DFT results

revPBE gives KTaO3 (space group Pm-3m) (+1.6% biaxial strain in the (111) plane) (remark: doubtful) a hole effective mass (harmonic mean over directions) of 1.512 mₑ.
PBEsol+D3 predicts that zinc-blende SiC (+1.5% equibiaxial strain in (001), other strain components zero) has a computed energy band gap of 1.11 eV. Measurements on unstrained SiC (3C, F-43m) find a band gap of 2.2 eV (bulk).
PBE gives TiSi₃O₈ (space group R3m, no. 160) (+3.38% [0001]/[1-100] shear strain) a computed energy band gap of 4.26 eV.
revPBE gives fluorite IrO2 (space group Fm-3m) a density of states within about 0.2 eV of the Fermi energy of 0.459 states/eV per atom and an avg. Fermi velocity v_F of 4.695 10⁵ m/s.
r2SCAN predicts that Zn2SiGeP4 (space group Pc) has a heat of formation of -0.33 eV per atom.
MS2 gives a sheet of In3GaTe4 a computed energy band gap of 1.69 eV.
CHGNet 0.3.0 (machine-learned potential) predicts that diamond (C) has a G_VRH of 245.6 GPa, a polycrystalline Young's modulus (Hill) of 586.2 GPa, an elastic modulus C11 of 555.1 GPa, an elastic modulus C12 of 200.4 GPa, an elastic modulus C44 of 305.4 GPa and a ν_H of 0.193. When it is measured, the shear modulus is 530 GPa (diamond), the Young's modulus is 1140 GPa (single crystal, GHz ultrasonic interferometry), the C11 is 1076 GPa (diamond, single crystal, 298 K, adiabatic), the C12 is 125 GPa (cubic, single crystal), the C44 is 576 GPa (diamond, single crystal, 298 K, adiabatic) and the Poisson's ratio is 0.07 (diamond, indenter).
optB88-vdW predicts that PbSiP2 (space group R3m) (-0.8% biaxial strain in the (0001) plane) has an E_strain of 1.295 meV per atom and an average in-plane stress (tensile positive) of -0.973 GPa.
GW (G0W0@PBE) predicts that Mg₃STe₂ (space group P3m1, no. 156) has a computed energy band gap of 2.88 eV.
MACE-MPA-0 (machine-learned potential) gives FeB-type YNi (space group Pnma, no. 62) (+1.6% biaxial strain parallel to (001)) a cell volume per atom of 20.6 A^3/atom. In the lab, unstrained YNi (Pnma) shows a volume of 20.34 Å³/atom (diffraction).
r2SCAN predicts that Ag₅CuSn₂ intermetallic (space group Pmm2, no. 25) (uniaxially strained by +3% along [100]) has an a-axis length of 4.860 Å, a lattice parameter b of 5.831 Å, a lattice constant c of 5.142 Å, a mass density of 9.575 g cm⁻³, a mean NN distance of 2.877 Å and a min. Cu–1NN distance of 2.898 Å.
PBEsol predicts that δ-AuSn (space group P63/mmc) (+1% biaxial strain in the (10-10) plane) has a density of states within about 0.2 eV of the Fermi energy of 0.321 states/eV per atom, an avg. Fermi velocity v_F of 11.37 10⁵ m/s and an average in-plane stress (tensile positive) of 0.677 GPa.
PBE gives PbGeSi₂N₄O₂ (space group P1, no. 1) a computed minimum direct band gap of 1.648 eV.
optB88-vdW predicts that MnNi intermetallic (space group Amm2, no. 38) (uniaxially strained by +1% along [010]) has a magnetization M of 0.00 μB/atom.
PBEsol predicts that HgS (mercury sulfide) (space group P6₃mc, no. 186) has a heat of formation of -0.22 eV per atom. When HgS (α, P3121) is measured, the formation enthalpy is -58 kJ/mol.
PBEsol gives InGaNSb (space group P3m1) an a-axis length of 3.870 Å, a lattice constant c of 6.604 Å, a mass density of 6.208 g cm⁻³, a mean NN distance of 2.183 Å, a min. Sb–1NN distance of 2.573 Å and a longest center-to-vertex distance in the Sb coordination polyhedron of 2.875 Å.